Benchmark for Sr2CuO2Br2 (I4/mmm)

### Lattice constant a
| source | value | notes |
|---|---|---|
| revPBE+D3 | 3.994 Å | calculated |
| PBE+D3 | 3.982 Å | calculated |
| DFT-r2SCAN | 3.974 Å | calculated |
| PBE0 | 3.973 Å | calculated |
| DFT (LDA) | 3.9 Å | calculated |
| DFT-PBE | 3.989 Å | calculated |
| r2SCAN+D3(BJ) | 3.973 Å | calculated |
| DFT-HSE06 | 3.974 Å | calculated |
| r2SCAN+rVV10 | 3.97 Å | calculated |
| HSE06+D3 | 3.959 Å | calculated |
| r2SCAN+D3 | 3.969 Å | calculated |
| DFT-PBEsol | 3.939 Å | calculated |
| HSEsol | 3.938 Å | calculated |
| r2SCAN0 | 3.967 Å | calculated |
| lab | 3.991 Å | single crystal, single-crystal X-ray diffraction |

### Lattice constant c
| source | value | notes |
|---|---|---|
| PBE0 | 18.9 Å | calculated |
| DFT-HSE06 | 18.92 Å | calculated |
| r2SCAN+D3(BJ) | 17.26 Å | calculated |
| r2SCAN+D4 | 17.57 Å | calculated |
| r2SCAN+D3 | 17.29 Å | calculated |
| DFT-PBEsol | 17.56 Å | calculated |
| DFT-PBE | 19.18 Å | calculated |
| r2SCAN+rVV10 | 17.25 Å | calculated |
| HSEsol | 17.61 Å | calculated |
| DFT-r2SCAN | 18.02 Å | calculated |
| r2SCAN0 | 17.9 Å | calculated |
| PBE+D3 | 17.16 Å | calculated |
| revPBE+D3 | 16.88 Å | calculated |
| DFT (LDA) | 16.76 Å | calculated |
| lab | 17.136 Å | single crystal, single-crystal X-ray diffraction |

### Volume
| source | value | notes |
|---|---|---|
| r2SCAN0 | 20.13 Å³/atom | calculated |
| DFT-PBE | 21.87 Å³/atom | calculated |
| revPBE+D3 | 19.24 Å³/atom | calculated |
| PBE+D4 | 19.72 Å³/atom | calculated |
| DFT-r2SCAN | 20.32 Å³/atom | calculated |
| HSE06+D3 | 18.6 Å³/atom | calculated |
| DFT (LDA) | 18.21 Å³/atom | calculated |
| PET-OMat-S (machine-learned potential) | 21.4 Å³/atom | calculated |
| DFT-HSE06 | 21.34 Å³/atom | calculated |
| HSEsol | 19.51 Å³/atom | calculated |
| PBE0 | 21.31 Å³/atom | calculated |
| DFT-PBEsol | 19.46 Å³/atom | calculated |
| PBE+D3(BJ) | 19.46 Å³/atom | calculated |
| r2SCAN+rVV10 | 19.42 Å³/atom | calculated |
| lab | 19.50 Å³/atom | diffraction |